Calculated properties

SrLaZnRuO6 [P21, no. 4] by HSE06 => calculated band gap 2.62 eV
breyite (CaSiO3) [P-1] by r2SCAN => calculated band gap 5.55 eV
LiYMgWO6 [P21] by PBE0 => calculated band gap 6.00 eV
Mg2Ge3O8 [C2/m, no. 12] by HSE06 => calculated band gap 5.35 eV
Cu2CdGeSe2S2 [C2, no. 5] by HSE06 => calculated band gap 1.20 eV
RbCuHfTe3 [Cmcm, no. 63] by HSE06 => calculated band gap 0.38 eV
magnesium tantalate [Pc, no. 7] by r²SCAN+U => calculated band gap 3.47 eV [experiment: MgTa2O6 (P42/mnm): band gap 4.28 eV (absorption edge in optical transmission)]
Li4PbMnO6 [C2, no. 5] by r²SCAN+U => calculated band gap 2.86 eV
AcHg2 [P6/mmm, no. 191] by r2SCAN => calculated band gap 0.00 eV
AgPbI3 [Cmc21, no. 36] by HSE06+D3 => calculated band gap 3.03 eV
Ga4GeSb2Te [I-42m, no. 121] by HSE06 => calculated band gap 0.90 eV
CaRh2B2 [Fddd, no. 70] by r2SCAN => calculated band gap 0.00 eV
Pb3WO6 [C2/c, no. 15] by HSE06 => calculated band gap 3.50 eV
tetragonal bismuth chloride oxide by HSE06+D3 => calculated band gap 3.61 eV [experiment: band gap 3.22 eV]
strontium yttrium niobate [P21/c, no. 14] by an optimally tuned hybrid with spin-orbit coupling => calculated band gap 5.57 eV [experiment: band gap 3.9 eV (powder, diffuse reflectance)]
wolframite indium tantalate [P2/c, no. 13] by TASK => calculated band gap 5.03 eV